Calculated properties

1. LaSi3N5 in P212121: DFT-r2SCAN (remark: signs depend on the cell's orientation) piezoelectric constant e14 0.50 C/m², piezoelectric constant e25 0.37 C/m², piezoelectric constant e36 0.27 C/m²
2. rhombohedral BaNi4O8 in R-3m: r2SCAN+U and HSE06 frequency of the strongest IR mode 532 1/cm, intensity of the strongest infrared line 3881 km/mol, total integrated IR intensity 7231 km/mol, maximum polar LO phonon wavenumber 670 1/cm
3. Tl3AsS3 in R3m: r2SCAN+rVV10 volume per atom 26 A^3/atom [observed: volume = 26.41 Å³/atom (diffraction)]
4. monoclinic Ca2GaSbO6 in P2_1/c, T = 600 K: DFT-r2SCAN κph 3.6 W m⁻¹ K⁻¹, monoisotopic lattice thermal conductivity 3.6 W m⁻¹ K⁻¹, polycrystalline lattice thermal conductivity (100 nm grain size) 3.1 W m⁻¹ K⁻¹, phonon thermal diffusivity 1.1 mm²/s, isochoric heat capacity per unit volume 3.37 MJ/(m³ K), heat-capacity-weighted mean anharmonic linewidth relative to frequency (%) 4.6
5. stibiocolumbite (NbSbO4): DFT-HSE06 electronic contribution to the dielectric constant 5.24, n 2.29, optical anisotropy Δn 0.032, reflectivity below the band gap 0.154, optical polarizability 11.4 Å³ per formula unit [observed: refractive index = 2.419 (stibiocolumbite, at 589 nm, middle principal value, natural mineral, may contain Ta)]
6. monoclinic SrTaO2N in Cc: DFT-r2SCAN electronic contribution to the dielectric constant 6.08, phonon contribution to the static permittivity 60.0, n 2.47, optical anisotropy Δn 0.359, reflectivity below the band gap 0.179, optical polarizability 9.88 Å³ per formula unit
7. rhombohedral CdIn4As4S in R3m: r2SCAN + spin-orbit coupling (remark: The undoped crystal's own electrons and holes change the coefficient by 10 μV/K or more up to 10¹⁸ per cm³ at 300 K, up to 10¹⁹ at 600 K and up to 10²⁰ at 900 K, and the second set's often at heavier doping and lower temperature too. Those values, of which some even have their sign reversed, hang on the gap, and on giving electrons and holes the same relaxation time. r2SCAN usually makes a gap too narrow. HSE06 gives these bands a gap of 0.39 eV) undoped electrical conductivity over relaxation time at 300 K 0.12 ×10¹⁸ per Ω m s, undoped electrical conductivity over relaxation time at 600 K 0.61 ×10¹⁸ per Ω m s, undoped electrical conductivity over relaxation time at 900 K 1.3 ×10¹⁸ per Ω m s
8. monoclinic AgMg3(CO3)4 in C2, T = 600 K: DFT-r2SCAN 100 × F_cubic/F_harmonic at classical thermal displacements 19, percentage of the inverse lifetime of heat-carrying phonons due to four-phonon collisions 22, wave-like tunneling share of κL in percent 36